DFT results

sodium hydroxide (space group Pbcm) by r2SCAN => density 2.34 g/cm³, energy above competing phases -135 meV/atom, cohesive energy 3.52 eV/atom [observed: NaOH (Cmcm): density 2.03 g/cm³, cohesive energy 3.4539 eV per atom (enthalpy of atomisation at 298.15 K)]
Pb₃ZnSnGe₄O₁₄ (space group P1) by r2SCAN => density 6.79 g/cm³, energy above competing phases 14 meV/atom, cohesive energy 4.67 eV/atom
HfPd₃ (space group Pm3̄m) by PBE => density 12.77 g/cm³, energy above competing phases 13 meV/atom, cohesive energy 5.24 eV/atom, states at Fermi level 0.15 per eV per atom
Tl2MgO2Cl4 (space group C2/m) by r2SCAN+rVV10 => net moment 0.0 μB per atom
Sc₂OsTl (space group Fm3̄m) by r2SCAN+rVV10 => volume 19 Å³ per atom
KAg₂AcCl₆ (space group P1̄) by r2SCAN+rVV10 => net moment 0.0 μB per atom
crystal of GaAs grown at anion share 0.33 and a temperature of 830 °C, with beryllium doping of 10^18.45 per cm³ by HSE (33% exact exchange) defect energies in mass action => log10 of the holes per cm³ 18.45, supersaturation -0.527 eV
HfO2: monoclinic HfO2 with 2 N added and 1 O removed, in charge state −2, structure 20f412 by our DFT code (PBEsol) => energy from the start 0.18 eV
Mo₃Ge₄Si₂ (space group Pmmn) by r2SCAN => density 7.67 g/cm³, cohesive energy 4.87 eV/atom, states at Fermi level 0.121 per eV per atom
ZnGe5AsF (space group Imma) by r2SCAN => volume 21 Å³ per atom
Si: silicon with 2 Si removed, in charge state +1, structure 17d414 by our DFT code (PBEsol) => energy from the start -1.22 eV
10^20.29 cm⁻³ Ga-doped germanium grown at a temperature of 550 °C by our DFT code (r2SCAN) => log10 of the holes per cm³ 20.29
crystal of ZnTe grown at anion share 1 and a temperature of 900 °C, with lithium doping of 10^17 per cm³ by VASP (PBEsol with hybrid band edges) => log10 of the holes per cm³ 17.64, log10 of the compensating charge per cm³ 15.49, log10 of the solubility per cm³ 20.90, supersaturation -0.917 eV
K₂Cd₂O₃ (space group P2₁/c) by r2SCAN+rVV10 => calculated band gap 1.0 eV
zinc pyrophosphate (space group C2/c) by r2SCAN => energy of formation -2.2 eV per atom [observed: formation enthalpy -600 kcal/mol, or -2.365 eV/atom (single crystal, 298.15 K)]
Ba₂Pd₂H (space group Amm2) by PBEsol => energy of formation -0.5 eV per atom
Cu_(1−x)Zr_x (x = 0.185%) with 75 nm crystallites and Σ5(310) grain boundaries by our DFT code (PBE) with saddles => activation energy of the metal in the covered boundary 1.35 eV, solute left in the grains 0.032 at%, segregation energy -1.63 eV, log10 of the lifetime in hours 6.35
LaCuGe (space group P6̄m2) by r2SCAN => density 6.91 g/cm³, energy above competing phases 23 meV/atom, cohesive energy 4.62 eV/atom, states at Fermi level 0.45 per eV per atom
LuMg₃ (space group P4/nmm) by r2SCAN => energy of formation 0.0 eV per atom
AgHg (space group P3̄m1) by r2SCAN => net moment 0.0 μB per atom
7e15 cm⁻³ doped 4H-BP of thickness 20 µm by PBE bands corrected to HSE06 with PBE electron-phonon scattering, in an energy-diffusion equation => field at which electrons ionise 10⁴ times per cm 1.26 MV/cm
TiNbSi₃Sb (space group Pmmn) by r2SCAN => calculated band gap 0.0 eV
RbPaO₃ (space group Fd3̄m) by r2SCAN+rVV10 => calculated least direct gap 3.13 eV
KPbBiF₆ (space group P6̄) by r2SCAN => volume 15 Å³ per atom
zirconium phosphite (space group P3̄) by DD-r2SCANH with spin-orbit coupling => excess of the least direct gap over the band gap by DD-r2SCANH 0.00 eV
(111)-oriented Th₃Sn surface (space group Pm3̄m) by PBE => work function 3.5 eV
ErCo₂B₂ (space group I4/mmm) by r2SCAN => volume 11 Å³ per atom
(001)-oriented thorium diantimonide surface (space group P4/nmm) by r2SCAN+rVV10 => work function 5.0 eV
Ba₂Cu₂ThTe₅ (space group C2/m) by HSE06 => calculated band gap 0.7 eV
ZrPdAu (space group P4/mmm) by r2SCAN+rVV10 => energy above competing phases 23 meV/atom, states at Fermi level 0.43 per eV per atom
(110)-oriented CaF2-type iron disilicide surface by PBE => work function 4.7 eV [observed: FeSi2 (Cmce): work function 4.7 eV (film, ultraviolet photoelectron spectroscopy)]
Zr₆Ir₇Ga₁₆ (space group Fm3̄m) by r2SCAN => energy of formation -0.7 eV per atom